Simulation summary

| Crystal | Space group | Case | Functional | Remark | Result | experimental value |
|---|---|---|---|---|---|---|
| trigonal ordered Zr0.5Ti0.5N | P-3m1 | neutral titanium monovacancy (V(Ti)), 32-atom cell, from the pure elements | PBEsol | - | energy of formation 4.93 eV | - |
| Ag11CuSn3Sb | Pmm2 | neutral Sb-on-Ag antisite (site 5 of 6), 32-atom cell | r2SCAN | - | mean outward NN displacement Δr around the defect 0.087 Å; maximum host-atom displacement Δr_max 0.224 Å | - |
| CaNiCN | - | (100) slab, about 9 Å thick (on the ordered crystal's own axes), with Pb for the outermost Ca | MS-B86bl | doubtful | N(E) within ~0.2 eV of EF 0.278 states/eV per atom | - |
| rhombohedral Ti3Pd2Al2 | R-3m | neutral carbon interstitial (C(i)), 28-atom cell | PBEsol | - | N(E) within ~0.4 eV of EF 0.853 states/eV per atom; spin polarisation in the vicinity of the Fermi level 1.82 %; total spin magnetic moment of the cell 7.773 μB; maximum spin magnetic moment on a single atom 0.735 μB | - |
| PbSn4S5 | I4 | (100) surface, 13.7 Å film | r²SCAN+SOC | doubtful: it includes the strain energy of another functional's geometry | surface formation energy 0.10 J m⁻² | - |
| tetragonal HgZn2SSe2(100) surface | I-4m2 | 8.0 Å film | TASK | - | IP 5.60 eV | - |
| rhombohedral Ti2Cr2C3(10-11) surface | R-3m | 5.1 Å film | PBEsol | - | N(E) within ~0.2 eV of EF 0.669 states/eV per atom; spin polarisation in the vicinity of the Fermi level -10.11 %; maximum spin magnetic moment on a single atom 0.915 μB | - |
| tetragonal NbRh | P4/mmm | vanadium-for-niobium substitution, 1 in 16 | PBEsol | - | ΔE_sub 0.16 eV | - |
| cubic Cs2LiAlCl6 | Fm-3m | silicon-for-aluminum substitution (Si(Al)), 1 in 4 | PET-OMat-S (machine-learned potential) | - | ΔE_sub 3.32 eV | - |
| clinopyroxene SrCoGe2O6(001) surface | - | 5.3 Å film | HSE06 | doubtful: the result may have an error that comes from the set-up or the analysis | maximum spin magnetic moment on a single atom 2.649 μB | - |
| BaIn3Bi | - | (100) slab, about 7 Å thick, with Ga for the outermost In | HSE06 | - | N(E) within ~0.2 eV of EF 0.363 states/eV per atom | - |
| tetragonal V3Cr(110) surface | P4/mmm | 8.2 Å film | SG4 | doubtful: it includes the strain energy of another functional's geometry | surface formation energy 2.91 J m⁻² | - |
| tetragonal Ba2CoSi2O7 | P-421m | - | r2SCAN | - | maximum spin magnetic moment on a single atom 2.569 μB | - |
| Nb2W | I4/mmm | (001) surface, 9.7 Å film | PET-OMat-S (machine-learned potential) | - | surface formation energy 2.29 J m⁻² | - |
| Zr5Ga2Sb | Fmmm | - | PBEsol | - | N(E) within ~0.4 eV of EF 1.111 states/eV per atom | - |
| tetragonal SrPdNiSb2 | P4/nmm | neutral nickel on the palladium site (Ni(Pd)), 30-atom cell, from the pure elements | PBEsol | - | energy of formation 0.46 eV | - |
| orthorhombic ordered AlAs0.2Sb0.8(100) surface | Imm2 | 6.4 Å film | MACE-MPA-0 (machine-learned potential) | - | surface formation energy 0.49 J m⁻² | - |
| rhombohedral ZnSe (zinc(II) selenide) | R3m | (11-20) facet, 9.9 Å film | r2SCAN | - | CBM depth below vacuum 3.56 eV | ZnSe (F-43m): electron affinity 4.09 eV (300 K) |
| marcasite-type ruthenium dinitride | - | - | PBEsol | - | lattice parameter a 4.063 Å; b-axis length 4.857 Å; lattice constant c 2.673 Å | a = 4.073, b = 4.888, c = 2.707 Å (on the paper's own axes) |
| tetragonal Ru2CuAl3 | P4/mmm | - | PET-MAD-S 1.6 (machine-learned potential) | - | min. optical phonon freq. at Γ (imag. as negative) 120.5 cm⁻¹ | - |
| orthorhombic ordered Pt3Ge1.5Si0.5(010) surface | Amm2 | 3.5 Å film | r²SCAN+SOC | doubtful: it includes the strain energy of another functional's geometry | surface formation energy 0.85 J m⁻² | - |
| Ba5Ag3 | Fmmm | Cu substituting for Ag (10-fold site), 1 in 12 | PBEsol | - | N(E) within ~0.4 eV of EF 1.001 states/eV per atom | - |
| orthorhombic PbSn3Te4 | Cmmm | - | r2SCAN | - | lattice parameter a 9.077 Å; b-axis length 12.83 Å; lattice constant c 4.533 Å | - |
| cubic PuGe3 | Pm-3m | - | r2SCAN | not the ground state | N(E) within ~0.4 eV of EF 0.876 states/eV per atom; spin polarisation in the vicinity of the Fermi level 41.98 %; maximum spin magnetic moment on a single atom 4.899 μB | - |
| trigonal Sc18Ni6PtAu11 | P31m | - | PBEsol | - | N(E) within ~0.4 eV of EF 0.765 states/eV per atom | - |
| Mg4LaY | F-43m | Hf substituting for Y, 1 in 8 | r²SCAN+SOC | - | ΔE_sub 1.61 eV | - |
| MgCdSSe | Pm | - | HSE12 | doubtful | direction-averaged hole mass mh (harmonic mean) 0.680 mₑ | - |
| BaMg2Ga6 | Immm | Sr substituting for Ba, 1 in 4 | r2SCAN | - | ΔE_sub 0.14 eV | - |
| orthorhombic RhPtPd2Ga2 | Pmc21 | - | PBEsol | - | elastic-constant Debye temperature TD 313.6 K | - |
| BaAuGe | P213 | Cd substituting for Au, 1 in 8 | BLYP | - | N(E) within ~0.4 eV of EF 0.466 states/eV per atom | - |
| YZrP2 | R-3m | (11-20) surface, 13.3 Å film | SOGGA | - | N(E) within ~0.2 eV of EF 0.454 states/eV per atom | - |
| KLiZnO2 | C2/m | B substituting for Zn, 1 in 6 | r2SCAN | - | lattice parameter a 10.80 Å; b-axis length 3.309 Å; lattice constant c 8.170 Å; average distance from the impurity site to the 4 nearest atoms 1.720 Å; per-atom volume change ΔV/V0 1.610 % | - |